{"formula": "orthorhombic CoPtB", "sg": "No. 46", "xc": "r²SCAN", "calculated band gap [eV]": 0.00}
{"formula": "hexagonal CoAgAl₆", "sg": "No. 187", "xc": "PET-OMat-S (machine-learned potential)", "mean atomic volume [Å^3/atom]": 16.1}
{"formula": "monoclinic Ta₃VO₁₀", "sg": "No. 6", "xc": "optB88-vdW", "remark": "doubtful: it includes the strain energy of another functional's geometry", "E_form [eV per atom]": -2.99}
{"formula": "tetragonal ordered Hf₀.₂₅Zr₀.₇₅O₂", "sg": "No. 115", "case": "-4.5% biaxial strain in (001), no Poisson relaxation", "xc": "AM05", "CBM effective mass [mₑ]": 0.90}
{"formula": "monoclinic HfZr₂CrN₄", "sg": "No. 12", "case": "using the HfZr₂TiN₄ cell parameters", "xc": "SCAN", "density of states within about 0.2 eV of the Fermi energy [states/eV per atom]": 0.312, "spin polarisation in the vicinity of the Fermi level [%]": -1.06, "largest local magnetic moment (spin contribution) [Bohr magnetons]": 2.517}
{"formula": "Pt3Ni6Cu3C5", "sg": "P-62m", "xc": "GGA-PBE", "net spin moment [μB per atom]": 0.00}
{"formula": "cubic perovskite magnesium titanate", "xc": "GGA-PBE", "compression modulus [GPa]": 180, "measured": "MgTiO3 (R-3): bulk modulus = 161 GPa (single crystal, high-pressure single-crystal X-ray diffraction)"}
{"formula": "monoclinic HfSi₃O₈", "sg": "No. 5", "xc": "GGA-PBE", "mean atomic volume [Å^3/atom]": 16.6}
{"formula": "rhombohedral ordered Sc₀.₅In₀.₅N", "sg": "No. 166", "case": "at 8 GPa", "xc": "GGA-PBE", "static dielectric constant ε0": 39.4}
{"formula": "trigonal SnSi₅", "sg": "No. 156", "case": "+2.4% biaxial strain in (0001), no Poisson relaxation", "xc": "r²SCAN", "energy difference ΔE with respect to the unstrained lattice [meV/atom]": 15.82, "average in-plane stress (tensile positive) [GPa]": 4.485}
{"formula": "monoclinic HfZrTi₂Si₈", "sg": "No. 8", "xc": "PET-OMAD-S (machine-learned potential)", "lowest optical phonon frequency at Γ (imaginary shown as negative) [cm-1]": 125.0}
{"formula": "Hf2GeTiO8", "sg": "Pmm2", "case": "on the lattice of Hf2ZrTiO8", "xc": "HSE", "calculated smallest direct gap [eV]": 2.486}